First-principles data

r2SCAN+rVV10 gives tetragonal ZrPS(001) surface (space group P4/nmm) a specific surface energy of 0.48 J/m2.

r2SCAN+D4 predicts that orthorhombic YOCl (yttrium oxychloride) (space group Pmmn) has a mean atomic volume of 21.9 Å³ per atom. In experiments on YOCl (P4/nmm), the volume is 16.75 Å³/atom (diffraction).

r2SCAN+D4 gives the (101̄1) surface of rhombohedral copper hafnium bromide (Cu₂HfBr₆) (space group R3̄) a specific surface energy of 0.11 J/m2.

r2SCAN meta-GGA predicts that hexagonal magnesium cobalt phosphide (MgCo₆P₄) (space group P6̄m2) (remark: the magnetic order is undecided) has a maximum atomic magnetic moment μ_max of 0.49 Bohr magnetons, a μ_0M_s of 0.19 T, an unsigned degree of spin polarisation at EF of 27 % and an E(lowest non-FM order) − E(FM) of 3 meV per magnetic atom.

VASP (PBEsol, Makov-Payne) gives a 4-coordinated vacancy neighboring one dopant atom in La-doped polar HfO₂ for Δμ(O) = −2 eV a thermal ionization energy of the first trapped electron of 1.50 eV, an E_opt of the first trapped electron of 2.65 eV and a defect correlation energy U of 0.301 eV.

DFT (PBEsol) predicts that lone Sn in HfO2, 2 nm on 1.4 nm of SiO2 has an EOT of 1.85 nm.

HSE06 hybrid DFT predicts that tetragonal tantalum oxyphosphate has a theoretical direct gap Eg^dir of 5.98 eV.

r2SCAN meta-GGA predicts that orthorhombic actinium rhodium boride (Ac₂Rh₅B₄) (space group Fmmm) has a mean atomic volume of 14.8 Å³ per atom.

r2SCAN meta-GGA predicts that HoNiBi (space group P4/nmm) (no spin) has a ρ_calc of 10.90 g/cm^3 and an electronic DOS g(EF) of 0.234 per eV per atom.

r2SCAN meta-GGA predicts that the (103) surface of tetragonal thorium cobalt germanide (ThCo₂Ge₂) (space group I4/mmm) has an adsorption energy of intact CH₄ (r²SCAN) of -0.18 eV.

r2SCAN meta-GGA gives tetragonal SrHF (strontium hydride fluoride) (space group P4/nmm) a mean atomic volume of 16.4 Å³ per atom.

r2SCAN+rVV10 predicts that monoclinic BaAsS₃ (space group P2₁/c) has an E_f of -1.14 eV/atom.

r2SCAN meta-GGA predicts that F|Ge2|CH3 at −2.5% strain with 22×10¹² holes per cm² has a Stark shift of the band gap of 10 meV, a gate bias (VG) of -4.42 V and a capacitive equivalent oxide thickness (CET) of 1.78 nm.

r2SCAN meta-GGA gives the (01-11) surface of Li2SrO2 (space group P-3m1) a valence band maximum below the vacuum level of 3.97 eV.

r2SCAN meta-GGA predicts that tetragonal Sc-Cu compound ScCu₂ (space group I4/mmm) has a net magnetic moment μ of 0.00 μB/atom.

r2SCAN meta-GGA predicts that cubic ordered LiBr₀.₂₅Cl₀.₇₅ (space group P4̄3m) has a ρ_calc of 2.06 g/cm^3 and a decomposition energy (negative if stable) of 9 meV atom⁻¹.